formula	symmetry	case	theory	remark	result	experimental value
Ga4AlBN6	#146	-2% [0001] uniaxial strain	PBEsol	-	mean atomic volume 10.0 Å³/atom	-
AgBrCl	#11	-	r2SCAN+D3(BJ)	-	minimum optical phonon frequency ω_min at the Γ point (imaginary modes negative) 29.57 cm^-1	-
ordered Ba0.5Ca0.5InAlTe4	#89	-	r2SCAN	-	theoretical density 4.890 g/cm3; average nearest-neighbor distance ⟨d_NN⟩ 2.796 angstrom; a 8.450 angstrom; unit-cell parameter c 7.047 angstrom; mean bond length at the Ba site for 8-fold coordination 3.604 angstrom; mean bond length at the Ca site for 8-fold coordination 3.439 angstrom	-
Cd2Mg2S3Te	R3m	-	r2SCAN	-	directionally averaged hole effective mass (harmonic mean) 0.348 mₑ	-
RbLiSnCl6	#149	(0001)-plane biaxial strain: -0.8%	r2SCAN	-	mean atomic volume 29.9 Å³/atom	-
Ni4In7Sn	#215	-	PBEsol	-	Debye temperature (elastic) 266.9 K	-
TiPdCuGa	#216	-	PBEsol	-	bulk modulus 165 GPa	-
MgZnSi2As4	I-4	-	TM	-	heat of formation -0.21 eV per atom	-
aluminium niobate	#109	+2.25% shear deformation between [001] and [100]	PBEsol	without LO-TO splitting	highest-frequency Γ mode without LO–TO splitting 848 cm^-1	-
KTlS	#156	-	HSE06	-	calculated direct band gap 2.307 eV	-
ScTlSSe	#187	-	SevenNet-l3i5 (machine-learned potential)	-	heat of formation -1.32 eV per atom	-
Sc2TiZn	#123	-	HSE06	-	minimum optical phonon frequency ω_min at the Γ point (imaginary modes negative) 146.3 cm^-1	-
ZrSe3	P21/m	+2% uniaxial strain along [010]	GFN1-xTB (tight binding)	without LO-TO splitting	highest-frequency Γ mode without LO–TO splitting 243 cm^-1	unstrained ZrSe3 (monoclinic quasi-1D ZrSe3, P21/m): highest zone-centre phonon 300 cm⁻¹ (Raman scattering)
LiAgZnBr4	#82	-	PBEsol	-	conduction-band effective mass 0.31 mₑ	-
ordered GaP0.25As0.5Sb0.25	#82	-1% [110] uniaxial strain	SevenNet-0 (machine-learned potential)	-	mean atomic volume 24.1 Å³/atom	-
AlB3P3As	#6	-	PBEsol	-	Hill shear modulus 96.21 GPa; VRH Young's modulus 231.0 GPa; Poisson's ratio (Voigt–Reuss–Hill average) 0.201; Vickers hardness predicted by an empirical model 14.53 GPa; longitudinal wave velocity of the polycrystalline aggregate 8.771 km s⁻¹; transverse sound velocity v_t of the polycrystalline aggregate 5.368 km s⁻¹	-